{"formula": "orthorhombic GeS", "sg": "Pnma", "case": "+2% uniaxial strain along [010]", "xc": "rev-vdW-DF2", "longest Ge–X distance (X = first-shell neighbor) [Å]": 2.487, "mean transverse strain ε_trans [%]": -0.840}
{"formula": "monoclinic SnSi₂O₆", "sg": "C2", "xc": "PBE", "volume [Å³ per atom]": 15}
{"formula": "tetragonal GeSnO₂", "sg": "P4mm", "xc": "LDA", "volume [Å³ per atom]": 15}
{"formula": "Ba2TiSnO6", "sg": "P4/mmm", "case": "-2% biaxial strain in the (001) plane", "xc": "rigid-ion Morse (force field)", "strain energy [meV atom⁻¹]": 9.389, "half-trace of the in-plane stress tensor (compression negative) [GPa]": -5.816}
{"formula": "tetragonal MnGe₃Se₃Te", "sg": "P4/mmm", "xc": "PBEsol", "remark": "not the ground state", "total magnetic moment per atom [μ_B/atom]": 0.6}
{"formula": "orthorhombic hafnium monosilicide", "sg": "Cmmm", "xc": "SCAN", "remark": "doubtful: it includes the strain energy of another functional's geometry", "formation energy [eV per atom]": -0.4, "measured": "HfSi (Pnma): formation enthalpy = -142.26 kJ/mol"}
{"formula": "MnVAsSb", "sg": "P3m1", "case": "at 2 GPa", "xc": "PBE", "total magnetic moment per atom [μ_B/atom]": 0.9}
{"formula": "rutile titanium(IV) oxide", "sg": "P4₂/mnm", "case": "+0.5% biaxial strain in the (001) plane", "xc": "HSE06", "calculated direct band gap [eV]": 3.388, "measured": "unstrained TiO2 (rutile, P42/mnm): smallest direct gap = 3.2 eV"}
{"formula": "orthorhombic Al₂Sc₃N₅", "sg": "Immm", "xc": "MACE-MPA-0 (machine-learned potential)", "bulk modulus K [GPa]": 218}
{"formula": "tetragonal strontium titanium trioxide", "sg": "I4/mcm", "case": "-1% uniaxial strain along [001]", "xc": "HSE06+D3(BJ)-ATM", "calculated band gap Eg [eV]": 3.5, "measured": "SrTiO3 (perovskite, I4/mcm): band gap = 3.25 eV (single crystal, 8 K, time-gated photoluminescence)"}
{"formula": "orthorhombic ZnMg₃O₄", "sg": "Pmmm", "case": "-2% uniaxial strain along [100]", "xc": "WC", "strain energy [meV atom⁻¹]": 3.642, "uniaxial tensile stress (negative in compression) [GPa]": -6.192}
{"formula": "rhombohedral GaY₃Li₄Se₈", "sg": "R3m", "xc": "PBEsol", "electron band mass [m₀]": 0.34}
{"formula": "monoclinic Nb₄Ta₂CN₂", "sg": "C2", "xc": "PBE", "density of states N(E) averaged over approximately EF ± 0.2 eV [states/eV per atom]": 0.333}
{"formula": "Ru2Ir5Co5", "sg": "P3m1", "case": "+3% biaxial strain in the (10-10) plane, other dimensions held", "xc": "PET-OMat-S (machine-learned potential)", "strain energy [meV atom⁻¹]": 38.22, "half-trace of the in-plane stress tensor (compression negative) [GPa]": 14.53}
{"formula": "orthorhombic germanous oxide", "sg": "Cmc2₁", "xc": "r2SCAN", "remark": "doubtful: it includes the strain energy of another functional's geometry", "formation energy [eV per atom]": -1.0, "measured": "GeO (phase not stated): formation enthalpy = -261.9 kJ/mol (298 K)"}
{"formula": "TiNbC2", "sg": "P-6m2", "xc": "PET-OMat-S (machine-learned potential)", "remark": "without LO-TO splitting", "highest Γ-point phonon frequency [cm^-1]": 654}
{"formula": "rhombohedral Mg₂GeSiO₆", "sg": "R3", "xc": "GW (G0W0@PBE)", "calculated direct band gap [eV]": 7.281}
{"formula": "ZrHfS₄", "case": "nanosheet, +3% biaxial strain in its plane", "xc": "r2SCAN", "electron affinity (EA) [eV]": 5.1}
{"formula": "trigonal NbRuN₂", "sg": "P3m1", "xc": "LDA", "formation energy [eV per atom]": -0.7}
{"formula": "monoclinic GaInSb₂N₄", "sg": "Pm", "xc": "r2SCAN", "volume [Å³ per atom]": 17}
{"formula": "orthorhombic HfNb₂Si₆", "sg": "C222", "xc": "PBEsol", "density of states N(E) averaged over approximately EF ± 0.2 eV [states/eV per atom]": 0.229}
{"formula": "orthorhombic TiCsTeSe", "sg": "Pmm2", "xc": "MACE-MPA-0 (machine-learned potential)", "formation energy [eV per atom]": -0.8}
{"formula": "InGaTe2", "sg": "R-3m", "xc": "PET-OMat-S (machine-learned potential)", "volume [Å³ per atom]": 29}
{"formula": "cubic Zn₄MgO₈", "sg": "F4̄3m", "case": "on the lattice of MgMn4O8", "xc": "PBE", "remark": "doubtful", "density of states N(E) averaged over approximately EF ± 0.4 eV [states/eV per atom]": 1.133}
{"formula": "rhombohedral NbTaC₂", "sg": "R3̄m", "xc": "r2SCAN", "density of states N(E) averaged over approximately EF ± 0.2 eV [states/eV per atom]": 0.331, "⟨vF⟩ [10⁵ m/s]": 7.668}
{"formula": "monoclinic Bi₂Cd₂S₄IBr", "sg": "Cm", "case": "+1.2% biaxial strain in the (001) plane", "xc": "PBEsol", "volume [Å³ per atom]": 26}
{"formula": "β-trimagnesium diarsenide", "xc": "PET-OMAD-S (machine-learned potential)", "elastic modulus C44 [GPa]": 26.21, "Voigt-Reuss-Hill Poisson ratio ν_VRH": 0.303, "longitudinal wave speed cL in a polycrystal [km/s]": 4.959, "isotropic aggregate VS [km/s]": 2.634, "θD^el [K]": 317.8}
{"formula": "In2PAs", "sg": "R3m", "xc": "WC", "softest optical mode frequency at q = 0 (negative if unstable) [cm^-1]": 45.81}
{"formula": "orthorhombic Ag₅PS₄Cl₂", "sg": "Amm2", "xc": "HSEsol", "calculated band gap Eg [eV]": 2.5, "measured": "optical gap = 2.71 eV (at room temperature, by diffuse reflectance)"}
{"formula": "WMoGe2Si2", "sg": "P4mm", "xc": "PET-OMat-S (machine-learned potential)", "bulk modulus K [GPa]": 182}
{"formula": "trigonal ZnCdCaS₃", "sg": "P3m1", "case": "+1% biaxial strain in the (0001) plane", "xc": "PBE", "lattice constant a [Å]": 4.186, "c-axis length [Å]": 10.27, "D_calc [g cm⁻³]": 3.346, "average nearest-neighbor distance [Å]": 2.492, "d_min(Cd–first shell) [Å]": 2.556, "longest Cd–X distance (X = first-shell neighbor) [Å]": 2.564}
{"formula": "ScB3P4", "sg": "Amm2", "xc": "rVV10", "D_calc [g cm⁻³]": 2.381, "average nearest-neighbor distance [Å]": 1.975, "lattice constant a [Å]": 3.329, "b lattice parameter [Å]": 13.00, "c-axis length [Å]": 12.97, "average Sc-site bond length (3 nearest neighbors) [Å]": 2.314}